Simulation summary

As measured, Si2ON2 (Cmc21) has a shear modulus of 92 GPa (ceramic, hot-pressed), a Young's modulus of 216.5 GPa (polycrystal, 100% dense, ultrasonic pulse-echo overlap and resonance) and a Poisson's ratio of 0.2 (ceramic, hot-pressed). Within r2SCAN+D3, sinoite (Si2ON2) is found to have a polycrystalline shear modulus G of 101 GPa, an isotropic modulus of elasticity E of 240 GPa, an effective isotropic Poisson ratio of 0.184, an elastic constant C11 of 312 GPa, an elastic constant C12 of 67.6 GPa and an elastic constant C13 of 45.1 GPa. Within r2SCAN0, Co2FeGa (space group Fm-3m) is found to have a spin magnetic moment of Co of 1.98 μ_B and a spin magnetic moment of Fe of 3.45 μ_B. Within r2SCANh, orthorhombic AgVO8I2 (space group Pccn) (with r2SCAN cell and atomic positions) is found to have a calculated E_gap of 2.31 eV. orthorhombic SnGaKSe4 (space group I222) was studied in HSE06+D3, where its atomic volume equals 28.9 Å³/atom.